Calculated properties

The (11-20) surface of Al2GaAs3 (P3m1) (8.0 Å film) was studied in GGA-PBEsol, where its ionization potential (IP) equals 5.3 eV. The (110) face of Ca₃BN₃ (P4/mmm) (7.6-Å-thick slab) was studied in DFT-LDA, where its computed bandgap energy equals 0.8 eV. An Al-on-B substitution (Al_B) (site 3 of 3) in ω-WB₂ (doped with 3.12% aluminum) was studied in r²SCAN, where its mean density of states in a window of roughly ±0.4 eV centred on EF equals 0.269 states/eV per atom. Within GGA-PBE, HfTaSi (Pnma) is found to have a mean density of states in a window of roughly ±0.4 eV centred on EF of 0.495 states/eV per atom. Within HSE, Ge₃SnSi₂N₈ (Pm) is found to have a computed bandgap energy of 3.6 eV. Ga₄AlAs₅ (Imm2) was studied in PET-OMAD-S (machine-learned potential), where its heat of formation equals -0.3 eV per atom. A P-on-N substitution (P_N) (next to 2 Ti and 4 Zr) in ZrTiN₂ (P4/mmm) (1 in every 16 substituted) was studied in GGA-PBE, where its mean density of states in a window of roughly ±0.4 eV centred on EF equals 0.440 states/eV per atom. Within PET-OMAD-S (machine-learned potential), B₄AlSb₂As₃ (Imm2) is found to have an arithmetic mean of the Voigt and Reuss shear moduli of 71.34 GPa, a Hill Young's modulus EH of 173.0 GPa, a highest Γ-point phonon frequency of the simulation cell of 623.6 1/cm, an energy of mixing ΔE_mix (reference states: B₄AlSb₅ and B₄AlAs₅, both in space group Cm) of 49.17 meV atom⁻¹, a Poisson's ratio (Voigt–Reuss–Hill average) of 0.212 and a Vickers hardness predicted by an empirical model of 10.77 GPa. ZnGeFe₄O₈ (F-43m) was studied in GGA-PBEsol, where its net magnetization equals 1.3 Bohr magnetons per atom. A freestanding sheet of 2H-TaS₂ (P6₃/mmc) (2 monolayers) was studied in r²SCAN, where its electron work function equals 6.1 eV. As measured, TaS2 (P63/mmc) has a work function of 5.6 eV. Within r²SCAN, the (010) face of InGa₂As₃ (Imm2) (12.5-Å-thick slab) is found to have an E_vac − E_CBM of 4.1 eV. Within WC, the (11-20) face of AgAl (R-3m) (8.8-Å-thick slab) is found to have an electron work function of 4.3 eV. In₂TaVO₈ (Amm2) was studied in GGA-PBE (remark: doubtful), where its hole effective mass mh* harmonically averaged over directions equals 2.485 m0. Within GGA-PBE, the (010) surface of In2AlGaP4 (Cm) (8.1 Å film) is found to have a surface formation energy of 0.7 J m-2. NaLiNb₂N₄ (P2/m) was studied in SCAN, where its volume per atom equals 11 Å³/atom. The (110) face of Li₂AgAl (F-43m) (8.8-Å-thick slab) was studied in MACE-MPA-0 (machine-learned potential), where its surface formation energy equals 0.8 J m-2. Within GGA-PBE, a Ga-on-Al substitution (Ga_Al) in CaAl₂Ge₂ (P-3m1) (1 in every 12 substituted) is found to have a unit-cell edge length a of 4.219 Å, a lattice parameter c of 7.165 Å, an average nearest-neighbor distance at the 4-coordinate dopant site of 2.602 Å and a ΔV/V (per-atom volumes) of 0.181 %. Within PET-MAD-S 1.6+D3(BJ) (machine-learned potential), the (100) face of CdZn₄SSe₄ (Imm2) (6.0-Å-thick slab) is found to have a surface formation energy of 0.6 J m-2. A neutral Ge vacancy (site 2 of 2) in SiGe5N8 (I-4) (28-atom cell) was studied in r²SCAN, where its net spin magnetization integrated over the cell equals 4 Bohr magnetons. Within HSE06@PBE, polar orthorhombic ZrO₂ is found to have a computed largest spacing between adjacent energy levels near the Fermi level of 5.887 eV and a computed electronic gap between occupied and empty levels of 5.887 eV. In the lab, ZrO2 (P21/c) shows a band gap of 5.5 eV. The (110) face of Li₂ClBr (P4/mmm) (10.7-Å-thick slab) was studied in MACE-MPA-0 (machine-learned potential), where its surface formation energy equals 0.1 J m-2. The (0001) face of heazlewoodite (Ni₃S₂) (9.3-Å-thick slab) was studied in revPBE, where its computed bandgap energy equals 0.0 eV. As measured, bulk Ni3S2 (R32) has a band gap of 0 eV (a metal, no gap). Within GGA-PBE, W₃MoS₅TeSe₂ (Pm) is found to have a hole effective mass mh* harmonically averaged over directions of 0.928 m0. YScCl₆ (R3) was studied in PBE+D3(BJ), where its unit-cell edge length a equals 6.566 Å, its lattice parameter c equals 17.55 Å, its mass density equals 2.634 g/cm3, its average nearest-neighbor distance equals 2.510 Å and its mean layer spacing equals 5.852 Å. ZrCl₃ (P6₃/mcm) was studied in r2SCAN+D3(BJ), where its unit-cell edge length a equals 6.343 Å and its lattice parameter c equals 6.009 Å. As measured, ZrCl3 (P63/mcm) has a = 6.36 Å (β-TiCl3 type, X-ray diffraction). Within DFT-LDA, a sheet of SiP is found to have an E_vac − E_CBM of 4.2 eV. Within GGA-PBE, neutral O at an interstitial site (Oᵢ) in Zr₃Ag (Pm-3m) (32-atom supercell) is found to have a mean density of states in a window of roughly ±0.4 eV centred on EF of 1.141 states/eV per atom. Within GGA-PBE, the (0001) face of TiW₄ (R-3m) (4.6-Å-thick slab) is found to have an electron work function of 3.8 eV. The (11-20) face of Nb₂CN (P3m1) (6.5-Å-thick slab) was studied in PET-OMat-S (machine-learned potential), where its surface formation energy equals 1.4 J m-2. Within r2SCAN+rVV10, Ti₂Ag (I4/mmm) is found to have a mean density of states in a window of roughly ±0.2 eV centred on EF of 0.607 states/eV per atom and an average vF of 3.830 10⁵ m/s. Within GGA-PBE, a slab cut parallel to the (11-20) plane of Ga₂PSb (approximately 8 Å thick, {110} in cubic notation) is found to have an ionization potential (IP) of 4.9 eV. Within r²SCAN, a neutral O vacancy defect (Vac_O) (site 1 of 3) in B-Ta₂O₅ (28-atom cell, Ta-rich growth conditions) is found to have an E_form of 2.4 eV.